Computed values

compound, symmetry, system, measured, theory, remark, result
ordered Sn0.5Si0.5O2, No. 3, +2.4% (010) biaxial strain, -, HSE06, -, calculated band-gap energy 3.87 eV
Cr2CdSiO6, No. 164, -, -, PBEsol, -, crystal density 4.947 g/cm3; mean nearest-neighbour distance 1.869 angstrom; lattice constant a 2.950 angstrom; lattice constant c 15.16 angstrom; mean distance d_avg of the 5 nearest atoms from the Cr site 2.050 angstrom
MoNbSe3Te, No. 156, "(0001) in-plane biaxial strain of +1.6%, no out-of-plane cell relaxation", -, r2SCAN, -, density of states N(E) averaged over approximately E_F ± 0.2 eV 0.534 states/eV per atom
heazlewoodite-type trinickel diselenide, -, -0.5% (0001) biaxial strain, unstrained Ni3Se2 (R32): volume = 15.21 Å³/atom (diffraction), PBEsol, -, volume per atom 14.4 A^3/atom
NiInHgO4, No. 74, -, -, PBE+U, -, formation energy -1.19 eV/atom
spinel cadmium gallate, -, -, "band gap = 3.5 eV (powder, diffuse reflectance)", HSE06@PBE, -, calculated lowest direct band-gap energy E_dir 3.072 eV
ordered Ga1.5Al0.5O3, No. 8, +3% (001) biaxial strain, -, PET-OMat-S (machine-learned potential), -, energy relative to the unstrained structure 19.96 meV atom⁻¹; direction-averaged in-plane stress σ_ip (positive for tension) 9.731 GPa
ScCuS2, P3m1, -, -, PBE, -, static dielectric constant 20.9
Zn2PBr, R-3m, -, -, MACE-MPA-0 (machine-learned potential), -, formation energy -0.29 eV/atom
TiSn2Se3Te3, No. 156, -, -, r2SCAN+rVV10, -, density of states N(E) averaged over approximately E_F ± 0.2 eV 0.351 states/eV per atom
2H-Si0.5Ge0.5, -, +1.5% (0001) biaxial strain, -, r2SCAN, -, lattice constant a 3.972 angstrom; lattice constant c 6.443 angstrom; crystal density 3.799 g/cm3; mean nearest-neighbour distance 2.424 angstrom; shortest Ge–neighbor distance in the first coordination shell 2.424 angstrom; longest Ge–X distance (X = first-shell neighbor) 2.428 angstrom
TaRuBa2O6, No. 225, -, -, PBEsol, -, crystal density 8.322 g/cm3; mean nearest-neighbour distance 2.165 angstrom; lattice constant a 8.046 angstrom; mean distance d_avg of the 6 nearest atoms from the Ru site 2.033 angstrom
In3Ni, No. 221, -, -, PBE, doubtful: it includes the strain energy of another functional's geometry, formation energy 0.29 eV/atom
WZrN2, No. 164, -, -, MACE-MPA-0 (machine-learned potential), without LO-TO splitting, ω_max(Γ) 450 1/cm
Bi2Pd2Ba, No. 123, -, -, r2SCAN, -, density of states N(E) averaged over approximately E_F ± 0.2 eV 0.440 states/eV per atom
InSc2YN4, No. 119, +1.5% (001) biaxial strain, -, PBEsol, -, volume per atom 12.6 A^3/atom
K6Cl5I, No. 65, -, -, PET-OMAD-S (machine-learned potential), -, minimum optical phonon frequency ω_min at the Γ point (imaginary modes negative) 30.86 1/cm
W3ZrO8, No. 115, -, -, PET-OMat-S (machine-learned potential), doubtful: it relaxed to a cell whose proportions differ from the given one's by over 8%, minimum optical phonon frequency ω_min at the Γ point (imaginary modes negative) 41.67 1/cm
rutile vanadium dioxide, No. 136, "collinear AFM, moments changing sign from one (001) plane to the next", -, LDA, -, net magnetization 0.00 μB per atom
Si2N2O, Cmc21, -1% uniaxial strain along [001], "Si2N2O (Cmc21): a = 8.871, b = 5.491, c = 4.85 Å (diffraction, on the paper's own axes); unstrained Si2N2O (orthorhombic, Cmc21): density = 2.81 g/cm³ (theoretical (full) density)", PBEsol, -, lattice constant a 8.943 angstrom; lattice parameter b 5.527 angstrom; lattice constant c 4.819 angstrom; crystal density 2.794 g/cm3; mean nearest-neighbour distance 1.669 angstrom; shortest N–neighbor distance in the first coordination shell 1.721 angstrom
RuNiGaAl, P4mm, -2% biaxial strain in the (001) plane, -, PBEsol, -, calculated band-gap energy 0.00 eV
ordered Ge0.5Si0.5O2, No. 150, 3 GPa, -, PBEsol, -, hole eff. mass (directional harmonic avg.) 2.079 m_e
NaCl-type lanthanum monosulfide, -, +1% (001) biaxial strain, -, PBE, without LO-TO splitting, ω_max(Γ) 255 1/cm
ZrHf4CN4, No. 44, -2.4% (001) biaxial strain, -, r2SCAN, -, density of states N(E) averaged over approximately E_F ± 0.2 eV 0.264 states/eV per atom; direction-averaged in-plane stress σ_ip (positive for tension) -14.80 GPa